Q: What does RPA@r2SCAN give for TiAl3N4 [Pm-3m]?
A: The E_mix (ref. AlN and TiN, both Fm-3m) is 168.7 meV/atom.

Q: What does DFT (r2SCAN) give for the potassium gold hydride K2AuH5 [I4mm, No. 107]?
A: The theoretical electronic band gap is 1.90 eV.

Q: What does hybrid DFT (HSE06) give for rock-salt InN [Fm-3m, No. 225]?
A: The theoretical electronic band gap is 0.94 eV.
In the lab, InN (P63mc) shows a band gap of 0.7 eV (photoluminescence).

Task: estimate the DFT (PBEsol) result for KAlSbH [R3m, No. 160] (under biaxial strain of -1% in the (0001) plane).
Answer: static relative permittivity 10.0